Simulation summary

BaSrMgP2 (space group Cmc21) was studied in Boltzmann equation in r2SCAN+rVV10, where its relative coherence contribution to the lattice thermal conductivity at 300 K (BTE, r2SCAN) equals 4.03 %, its κph anisotropy ratio (max/min, 300 K, r2SCAN-BTE) equals 2.35, its r2SCAN BTE phonon thermal conductivity κph in the direction of poorest heat conduction at 300 K equals 1.67 W/(m K), its average relative linewidth ⟨Γ/ω⟩ at 300 K from the r2SCAN phonon Boltzmann equation equals 1.66 % and its directionally averaged lattice thermal conductivity κL at 300 K from the r2SCAN phonon BTE equals 2.83 W/(m K).
In experiments on SiC (P63mc), the thermal conductivity is 4.9 W/(cm K) (4H, very high purity, lightly n-type). Within Boltzmann equation in r2SCAN, 4H-silicon carbide is found to have a relative coherence contribution to the lattice thermal conductivity at 300 K (BTE, r2SCAN) of 0.08 %, a κph anisotropy (most conductive over least conductive direction) at T = 300 K in r2SCAN of 1.3, a lattice thermal conductivity along the least conductive direction at 300 K (r2SCAN) of 341.58 W/(m K), a mean relative phonon linewidth at 300 K (r2SCAN) of 0.1 % and a directionally averaged lattice thermal conductivity κL at 300 K from the r2SCAN phonon BTE of 400.20 W/(m K).
Within Boltzmann equation in r2SCAN, zinc tin nitride (space group P3m1, #156) is found to have a relative coherence contribution to the lattice thermal conductivity at 300 K (BTE, r2SCAN) of 3.76 %, a κph anisotropy ratio (max/min, 300 K, r2SCAN-BTE) of 1.11, a r2SCAN BTE phonon thermal conductivity κph in the direction of poorest heat conduction at 300 K of 7.36 W/(m K), an average relative linewidth ⟨Γ/ω⟩ at 300 K from the r2SCAN phonon Boltzmann equation of 5.00 % and an average lattice thermal conductivity at 300 K (r2SCAN) of 7.6 W/(m K).
LaSiBO5 stillwellite (space group P3_1, #144) was studied in Boltzmann equation in r2SCAN, where its relative coherence contribution to the lattice thermal conductivity at 300 K (BTE, r2SCAN) equals 9.87 %, its κph anisotropy ratio (max/min, 300 K, r2SCAN-BTE) equals 1.72, its r2SCAN BTE phonon thermal conductivity κph in the direction of poorest heat conduction at 300 K equals 3.07 W/(m K), its average relative linewidth ⟨Γ/ω⟩ at 300 K from the r2SCAN phonon Boltzmann equation equals 1.63 % and its directionally averaged lattice thermal conductivity κL at 300 K from the r2SCAN phonon BTE equals 3.82 W/(m K).
silicon telluride (space group P6_122, #178) was studied in Boltzmann equation in r2SCAN+rVV10 (remark: relaxed again to an a axis 8% shorter than its try's), where its relative coherence contribution to the lattice thermal conductivity at 300 K (BTE, r2SCAN) equals 19.00 % and its average relative linewidth ⟨Γ/ω⟩ at 300 K from the r2SCAN phonon Boltzmann equation equals 1.40 %.
hexagonal nickel selenide was studied in Boltzmann equation in r2SCAN, where its relative coherence contribution to the lattice thermal conductivity at 300 K (BTE, r2SCAN) equals 2.74 % and its average relative linewidth ⟨Γ/ω⟩ at 300 K from the r2SCAN phonon Boltzmann equation equals 1.93 %.
LaRh3O6 (space group Pnma, #62) was studied in Boltzmann equation in r2SCAN, where its relative coherence contribution to the lattice thermal conductivity at 300 K (BTE, r2SCAN) equals 6.12 % and its mean relative phonon linewidth at 300 K (r2SCAN) equals 0.7 %.
BeCl2 (space group P42/nmc) was studied in Boltzmann equation in r2SCAN+rVV10, where its relative coherence contribution to the lattice thermal conductivity at 300 K (BTE, r2SCAN) equals 10.00 %, its mean phonon Γ/ω (r2SCAN+vdW, 300 K) equals 1.4 % and its directionally averaged lattice thermal conductivity κL at 300 K from the r2SCAN phonon BTE equals 3.11 W/(m K).
chalcopyrite CuBSe2 was studied in Boltzmann equation in r2SCAN, where its relative coherence contribution to the lattice thermal conductivity at 300 K (BTE, r2SCAN) equals 2.64 %, its κph anisotropy ratio (max/min, 300 K, r2SCAN-BTE) equals 1.15, its r2SCAN BTE phonon thermal conductivity κph in the direction of poorest heat conduction at 300 K equals 6.92 W/(m K), its average relative linewidth ⟨Γ/ω⟩ at 300 K from the r2SCAN phonon Boltzmann equation equals 1.38 % and its average lattice thermal conductivity at 300 K (r2SCAN) equals 7.3 W/(m K).
As measured, PdSe2 (Pbca) has a thermal conductivity of 9.4 W/(m K) (nanostructure, 9.6 nm, in the basal plane, 295 K, suspended thermal bridge). Within Boltzmann equation in r2SCAN, verbeekite (palladium diselenide) is found to have a relative coherence contribution to the lattice thermal conductivity at 300 K (BTE, r2SCAN) of 1.00 %, a κph anisotropy ratio (max/min, 300 K, r2SCAN-BTE) of 2.33, a r2SCAN BTE phonon thermal conductivity κph in the direction of poorest heat conduction at 300 K of 4.92 W/(m K), an average relative linewidth ⟨Γ/ω⟩ at 300 K from the r2SCAN phonon Boltzmann equation of 0.60 % and an average lattice thermal conductivity at 300 K (r2SCAN) of 8.3 W/(m K).
Zn2GeSiN4 (space group P2_1, #4) was studied in Boltzmann equation in r2SCAN, where its relative coherence contribution to the lattice thermal conductivity at 300 K (BTE, r2SCAN) equals 0.32 %, its κph anisotropy ratio (max/min, 300 K, r2SCAN-BTE) equals 1.21, its r2SCAN BTE phonon thermal conductivity κph in the direction of poorest heat conduction at 300 K equals 43.94 W/(m K), its average relative linewidth ⟨Γ/ω⟩ at 300 K from the r2SCAN phonon Boltzmann equation equals 0.66 %, its directionally averaged lattice thermal conductivity κL at 300 K from the r2SCAN phonon BTE equals 47.68 W/(m K) and its direction-averaged κL (r2SCAN, 300 K, 20 nm grains) equals 4.7 W/(m K).
Ca6ZrO8 (space group Fm-3m, #225) was studied in Boltzmann equation in r2SCAN, where its relative coherence contribution to the lattice thermal conductivity at 300 K (BTE, r2SCAN) equals 5.56 %, its κph anisotropy ratio (max/min, 300 K, r2SCAN-BTE) equals 1.00, its r2SCAN BTE phonon thermal conductivity κph in the direction of poorest heat conduction at 300 K equals 7.47 W/(m K), its mean relative phonon linewidth at 300 K (r2SCAN) equals 1.9 % and its average lattice thermal conductivity at 300 K (r2SCAN) equals 7.47 W/(m K).
InGa3S4 (space group Cmce, #64) was studied in Boltzmann equation in r2SCAN+rVV10, where its relative coherence contribution to the lattice thermal conductivity at 300 K (BTE, r2SCAN) equals 1.00 %, its lattice thermal conductivity anisotropy κ_max/κ_min at 300 K (dispersion-corrected r2SCAN) equals 8.6, its minimum over directions of the lattice thermal conductivity (LTC) at 300 K using r²SCAN with a dispersion correction equals 1.98 W/(m K), its mean phonon Γ/ω (r2SCAN+vdW, 300 K) equals 0.6 % and its directionally averaged lattice thermal conductivity κL at 300 K from the r2SCAN phonon BTE equals 11.79 W/(m K).
In the lab, BN (P63/mmc) shows a thermal conductivity of 0.2 W/(cm K) (hexagonal, ceramic, 293 K, hot-pressed). h-BN (space group P63/mmc) was studied in Boltzmann equation in r2SCAN+rVV10, where its relative coherence contribution to the lattice thermal conductivity at 300 K (BTE, r2SCAN) equals 0.00 %, its κph anisotropy ratio (max/min, 300 K, r2SCAN-BTE) equals 43.35, its r2SCAN BTE phonon thermal conductivity κph in the direction of poorest heat conduction at 300 K equals 6.62 W/(m K), its average relative linewidth ⟨Γ/ω⟩ at 300 K from the r2SCAN phonon Boltzmann equation equals 0.50 %, its directionally averaged lattice thermal conductivity κL at 300 K from the r2SCAN phonon BTE equals 193.53 W/(m K) and its r²SCAN+rVV10 κl,avg at T = 300 K and grain size d = 20 nm equals 44.7 W/(m K).
Within Boltzmann equation in r2SCAN+rVV10, AgIn2AsTe2 (space group I-4m2, #119) is found to have a relative coherence contribution to the lattice thermal conductivity at 300 K (BTE, r2SCAN) of 4.21 %, a κph anisotropy ratio (max/min, 300 K, r2SCAN-BTE) of 1.80, a r2SCAN BTE phonon thermal conductivity κph in the direction of poorest heat conduction at 300 K of 1.28 W/(m K), an average relative linewidth ⟨Γ/ω⟩ at 300 K from the r2SCAN phonon Boltzmann equation of 4.75 % and a direction-averaged lattice thermal conductivity κL at 300 K from dispersion-corrected r2SCAN of 1.97 W/(m K).
Within Boltzmann equation in r2SCAN, red lead (Pb3O4) is found to have a relative coherence contribution to the lattice thermal conductivity at 300 K (BTE, r2SCAN) of 15.00 %, a κph anisotropy ratio (max/min, 300 K, r2SCAN-BTE) of 1.57, a r2SCAN BTE phonon thermal conductivity κph in the direction of poorest heat conduction at 300 K of 1.39 W/(m K), an average relative linewidth ⟨Γ/ω⟩ at 300 K from the r2SCAN phonon Boltzmann equation of 4.30 % and a directionally averaged lattice thermal conductivity κL at 300 K from the r2SCAN phonon BTE of 1.65 W/(m K).
Measurements on GaN (wurtzite, P63mc) find a thermal conductivity of 2 W/(cm K). Within Boltzmann equation in r2SCAN, GaN (space group P42/mnm) is found to have a relative coherence contribution to the lattice thermal conductivity at 300 K (BTE, r2SCAN) of 0.11 %, a κph anisotropy ratio (max/min, 300 K, r2SCAN-BTE) of 1.36, a r2SCAN BTE phonon thermal conductivity κph in the direction of poorest heat conduction at 300 K of 134.69 W/(m K), an average relative linewidth ⟨Γ/ω⟩ at 300 K from the r2SCAN phonon Boltzmann equation of 0.55 %, a directionally averaged lattice thermal conductivity κL at 300 K from the r2SCAN phonon BTE of 150.95 W/(m K) and a direction-averaged κL (r2SCAN, 300 K, 20 nm grains) of 13.9 W/(m K).
Within Boltzmann equation in r2SCAN+rVV10, WSi4As2P4 (space group P21/m) is found to have a relative coherence contribution to the lattice thermal conductivity at 300 K (BTE, r2SCAN) of 0.49 % and a mean phonon Γ/ω (r2SCAN+vdW, 300 K) of 0.5 %.
Experiment gives Ga0.25In0.75As (alloy, F-43m) a thermal conductivity of 0.08 W/(cm K) (polycrystal, 300 K). Within Boltzmann equation in r2SCAN+rVV10, luzonite-type In3GaAs4 (space group P-43m, #215) is found to have a relative coherence contribution to the lattice thermal conductivity at 300 K (BTE, r2SCAN) of 0.90 %, a κph anisotropy ratio (max/min, 300 K, r2SCAN-BTE) of 1.00, a r2SCAN BTE phonon thermal conductivity κph in the direction of poorest heat conduction at 300 K of 18.07 W/(m K), an average relative linewidth ⟨Γ/ω⟩ at 300 K from the r2SCAN phonon Boltzmann equation of 1.00 % and a direction-averaged lattice thermal conductivity κL at 300 K from dispersion-corrected r2SCAN of 18.1 W/(m K).
Cu2HgSiTe4 (space group I-4) was studied in Boltzmann equation in r2SCAN, where its relative coherence contribution to the lattice thermal conductivity at 300 K (BTE, r2SCAN) equals 3.92 %, its κph anisotropy ratio (max/min, 300 K, r2SCAN-BTE) equals 1.18, its r2SCAN BTE phonon thermal conductivity κph in the direction of poorest heat conduction at 300 K equals 1.64 W/(m K), its average relative linewidth ⟨Γ/ω⟩ at 300 K from the r2SCAN phonon Boltzmann equation equals 2.74 % and its directionally averaged lattice thermal conductivity κL at 300 K from the r2SCAN phonon BTE equals 1.84 W/(m K).
Within Boltzmann equation in r2SCAN, rhombohedral PrZnPO is found to have a relative coherence contribution to the lattice thermal conductivity at 300 K (BTE, r2SCAN) of 1.00 %, a κph anisotropy ratio (max/min, 300 K, r2SCAN-BTE) of 1.81, a r2SCAN BTE phonon thermal conductivity κph in the direction of poorest heat conduction at 300 K of 6.37 W/(m K), an average relative linewidth ⟨Γ/ω⟩ at 300 K from the r2SCAN phonon Boltzmann equation of 1.80 %, a directionally averaged lattice thermal conductivity κL at 300 K from the r2SCAN phonon BTE of 9.79 W/(m K) and a κL (r2SCAN, T = 300 K, grain size 20 nm) of 2.80 W/(m K).
Within Boltzmann equation in r2SCAN+rVV10, molybdenum sulfide selenide (space group P-3m1, #164) is found to have a relative coherence contribution to the lattice thermal conductivity at 300 K (BTE, r2SCAN) of 0.00 %, a κph anisotropy ratio (max/min, 300 K, r2SCAN-BTE) of 38.64, a r2SCAN BTE phonon thermal conductivity κph in the direction of poorest heat conduction at 300 K of 1.69 W/(m K), an average relative linewidth ⟨Γ/ω⟩ at 300 K from the r2SCAN phonon Boltzmann equation of 0.30 % and a direction-averaged lattice thermal conductivity κL at 300 K from dispersion-corrected r2SCAN of 44.1 W/(m K).
BeGeN2 (space group Pmc2_1, #26) was studied in Boltzmann equation in r2SCAN, where its relative coherence contribution to the lattice thermal conductivity at 300 K (BTE, r2SCAN) equals 0.00 %, its κph anisotropy ratio (max/min, 300 K, r2SCAN-BTE) equals 1.98, its r2SCAN BTE phonon thermal conductivity κph in the direction of poorest heat conduction at 300 K equals 64.32 W/(m K), its average relative linewidth ⟨Γ/ω⟩ at 300 K from the r2SCAN phonon Boltzmann equation equals 0.20 % and its average lattice thermal conductivity at 300 K (r2SCAN) equals 86.9 W/(m K).
Ge4Te3Se (space group R-3m, #166) was studied in Boltzmann equation in r2SCAN+rVV10, where its relative coherence contribution to the lattice thermal conductivity at 300 K (BTE, r2SCAN) equals 6.67 %, its κph anisotropy ratio (max/min, 300 K, r2SCAN-BTE) equals 6.82, its r2SCAN BTE phonon thermal conductivity κph in the direction of poorest heat conduction at 300 K equals 0.67 W/(m K), its average relative linewidth ⟨Γ/ω⟩ at 300 K from the r2SCAN phonon Boltzmann equation equals 1.63 % and its directionally averaged lattice thermal conductivity κL at 300 K from the r2SCAN phonon BTE equals 3.28 W/(m K).